First-principles data

tetragonal CaHfCu₂ in P4/mmm, tetragonal by WC → electronic DOS in a window of about ±0.2 eV centered on the Fermi energy 0.799 states/eV per atom, average Fermi velocity 3.170 10⁵ m/s
tetragonal TiIr₂Ga in I4/mmm, tetragonal by WC → electronic DOS in a window of about ±0.2 eV centered on the Fermi energy 0.254 states/eV per atom, average Fermi velocity 7.274 10⁵ m/s
cubic Ni₃ZnC in Pm3̄m, cubic, ε_biax = +1.6% in the (001) plane by r²SCAN-L → electronic DOS in a window of about ±0.2 eV centered on the Fermi energy 0.955 states/eV per atom, strain energy Es 6.416 meV per atom, mean in-plane normal stress in the tension-positive convention 5.837 GPa
rhombohedral VN₂S₆ in R3, rhombohedral, ε_biax = +1.5% in the (0001) plane by vdW-DF-cx → electronic DOS in a window of about ±0.2 eV centered on the Fermi energy 0.394 states/eV per atom
orthorhombic ZnLa₂ in Cmcm, orthorhombic by DFT-r2SCAN → electronic DOS in a window of about ±0.2 eV centered on the Fermi energy 1.025 states/eV per atom, modulus of rigidity (Hill average) 20.39 GPa, Hill-averaged Young's modulus 51.80 GPa, νH 0.271, longitudinal wave speed cL in a polycrystal 3.213 km s⁻¹, polycrystalline shear wave velocity 1.802 km s⁻¹
hexagonal In₂Ni₂Te in P6̄m2, hexagonal by LDA+U+SOC → electronic DOS in a window of about ±0.2 eV centered on the Fermi energy 0.747 states/eV per atom, max. atomic spin moment ms 0.091 Bohr magnetons, largest orbital moment magnitude on any atom 0.010 Bohr magnetons
MgSrPdAg in R3m by DFT-r2SCAN → electronic DOS in a window of about ±0.2 eV centered on the Fermi energy 0.357 states/eV per atom, average Fermi velocity 7.933 10⁵ m/s, orientationally averaged unscreened plasma frequency 5.130 eV, bare in-plane plasma frequency ωp,ab 5.588 eV, ωp ∥ c 4.063 eV, orientation-averaged ρλ product 16.20 10⁻¹⁶ Ω m²
trigonal Nb₂TiSiC₄ in P3m1, trigonal, +2.4% [112̄0] uniaxial strain, lateral dimensions fixed by DFT-HSE06 → electronic DOS in a window of about ±0.2 eV centered on the Fermi energy 0.318 states/eV per atom, strain energy Es 6.931 meV per atom, uniaxial normal stress (compression negative) 7.022 GPa
L12 Ni₃Fe in Pm3̄m, cubic, -3% [110] uniaxial strain, lateral dimensions fixed by DFT-HSE06 → electronic DOS in a window of about ±0.2 eV centered on the Fermi energy 0.202 states/eV per atom, spin polarization ratio near the Fermi energy 3.39 %, max. atomic spin moment ms 3.550 Bohr magnetons, strain energy Es 12.29 meV per atom, uniaxial normal stress (compression negative) -11.83 GPa [measured: unstrained Ni3Fe (Pm-3m): ordered moment 2.97 μB (for Fe, neutron diffraction)]
trigonal ScZrN in P3m1, trigonal by DFT-r2SCAN → electronic DOS in a window of about ±0.2 eV centered on the Fermi energy 0.652 states/eV per atom, average Fermi velocity 2.652 10⁵ m/s, orientationally averaged unscreened plasma frequency 2.930 eV, bare in-plane plasma frequency ωp,ab 3.228 eV, ωp ∥ c 2.216 eV, orientation-averaged ρλ product 19.52 10⁻¹⁶ Ω m²
rhombohedral GaMg₂Ge in R3m, rhombohedral by DFT-PBEsol → electronic DOS in a window of about ±0.2 eV centered on the Fermi energy 0.385 states/eV per atom, average Fermi velocity 8.025 10⁵ m/s, modulus of rigidity (Hill average) 9.81 GPa, Hill-averaged Young's modulus 27.50 GPa, stiffness matrix element C11 69.15 GPa, stiffness matrix element C12 40.56 GPa
tetragonal Hf₃AgCu₂ in P4/mmm, tetragonal by DFT-HSE06 → electronic DOS in a window of about ±0.2 eV centered on the Fermi energy 0.892 states/eV per atom
orthorhombic FeMn₃B₂ in Fmm2, orthorhombic, ε_biax = +1% in the (001) plane by HSE12s → electronic DOS in a window of about ±0.2 eV centered on the Fermi energy 0.273 states/eV per atom, strain energy Es 3.718 meV per atom, mean in-plane normal stress in the tension-positive convention 7.014 GPa
monoclinic Pt₃TeS₂Se₃ in Cm, monoclinic, -3% [010] uniaxial strain, lateral dimensions fixed by DFT (LDA) → electronic DOS in a window of about ±0.2 eV centered on the Fermi energy 0.189 states/eV per atom
rhombohedral YPdZn₄ in R3m, rhombohedral by r²SCAN+SOC → electronic DOS in a window of about ±0.2 eV centered on the Fermi energy 0.493 states/eV per atom
tetragonal NiCuAs in P4/nmm, tetragonal, at the lattice parameters of NiZnAs by DFT (LDA) → electronic DOS in a window of about ±0.2 eV centered on the Fermi energy 0.708 states/eV per atom
orthorhombic TaVSn in Imma, orthorhombic by DFT-r2SCAN → electronic DOS in a window of about ±0.2 eV centered on the Fermi energy 0.637 states/eV per atom, orientationally averaged unscreened plasma frequency 3.190 eV, orientation-averaged ρλ product 17.59 10⁻¹⁶ Ω m²
trigonal CoCu₂Pd₂ in P3m1, trigonal, pressure: 16 GPa by DFT-PBEsol → electronic DOS in a window of about ±0.2 eV centered on the Fermi energy 1.234 states/eV per atom, spin polarization ratio near the Fermi energy -81.00 %, max. atomic spin moment ms 1.821 Bohr magnetons
Zr4N in Cmmm by DFT-r2SCAN → electronic DOS in a window of about ±0.2 eV centered on the Fermi energy 0.586 states/eV per atom
tetragonal InSn in P4/mmm, tetragonal, pressure: 1 GPa by optB88-vdW → electronic DOS in a window of about ±0.2 eV centered on the Fermi energy 0.545 states/eV per atom, average Fermi velocity 10.59 10⁵ m/s
CuInSn in R-3m by DFT-r2SCAN → electronic DOS in a window of about ±0.2 eV centered on the Fermi energy 0.354 states/eV per atom, orientationally averaged unscreened plasma frequency 7.334 eV, bare in-plane plasma frequency ωp,ab 7.252 eV, ωp ∥ c 7.496 eV, orientation-averaged ρλ product 11.08 10⁻¹⁶ Ω m², in-plane ρ0 × λ (⊥ c) 11.19 10⁻¹⁶ Ω m²
TiIrRhPt in Pmmm, +3% uniaxial strain along [100] by vdW-DF3-opt2 → electronic DOS in a window of about ±0.2 eV centered on the Fermi energy 0.548 states/eV per atom, average Fermi velocity 4.948 10⁵ m/s, strain energy Es 12.15 meV per atom, uniaxial normal stress (compression negative) 8.909 GPa
full-Heusler TiMn₂Si by DFT-r2SCAN (remark: doubtful) → electronic DOS in a window of about ±0.2 eV centered on the Fermi energy 0.641 states/eV per atom, average Fermi velocity 2.530 10⁵ m/s, spin polarization ratio near the Fermi energy -99.56 %, max. atomic spin moment ms 1.359 Bohr magnetons
trigonal ordered PtS₁.₅Te₀.₅ in P3m1, trigonal by HSE06+D3(BJ) (remark: doubtful: it relaxed to a cell whose proportions differ from the given one's by over 8%) → electronic DOS in a window of about ±0.2 eV centered on the Fermi energy 0.090 states/eV per atom, modulus of rigidity (Hill average) 53.33 GPa, Hill-averaged Young's modulus 127.9 GPa, stiffness matrix element C11 240.4 GPa, stiffness matrix element C12 65.49 GPa, stiffness matrix element C13 46.17 GPa
tetragonal AuPd in I4₁/amd, tetragonal, at the lattice parameters of AuCu by r²SCAN+D3(BJ)-ATM → electronic DOS in a window of about ±0.2 eV centered on the Fermi energy 0.490 states/eV per atom, average Fermi velocity 5.060 10⁵ m/s
tetragonal Sc₃Ru₂Al in P4/mmm, tetragonal by DFT-HSE06 → electronic DOS in a window of about ±0.2 eV centered on the Fermi energy 0.367 states/eV per atom
tetragonal Co₂RhAl₃ in P4/mmm, tetragonal by DFT-PBEsol → electronic DOS in a window of about ±0.2 eV centered on the Fermi energy 0.426 states/eV per atom, spin polarization ratio near the Fermi energy 15.36 %, max. atomic spin moment ms 0.106 Bohr magnetons
trigonal NbMo₂Se₂Te₄ in P3m1, trigonal by r²SCAN+SOC → electronic DOS in a window of about ±0.2 eV centered on the Fermi energy 0.466 states/eV per atom
hexagonal NbAuAl in P6̄m2, hexagonal, at the lattice parameters of HfAuAl by DFT-r2SCAN → electronic DOS in a window of about ±0.2 eV centered on the Fermi energy 0.549 states/eV per atom, average Fermi velocity 2.746 10⁵ m/s, orientationally averaged unscreened plasma frequency 2.611 eV, bare in-plane plasma frequency ωp,ab 2.409 eV, ωp ∥ c 2.974 eV, orientation-averaged ρλ product 21.95 10⁻¹⁶ Ω m²
cubic Ca₂PtPd in Fm3̄m, cubic by TPSS → electronic DOS in a window of about ±0.2 eV centered on the Fermi energy 0.256 states/eV per atom
rock-salt GaTe in Fm-3m by rSCAN → electronic DOS in a window of about ±0.2 eV centered on the Fermi energy 0.397 states/eV per atom, average Fermi velocity 11.37 10⁵ m/s
Mg3CuAl3Si2 in P-62m by DFT (LDA) → electronic DOS in a window of about ±0.2 eV centered on the Fermi energy 0.304 states/eV per atom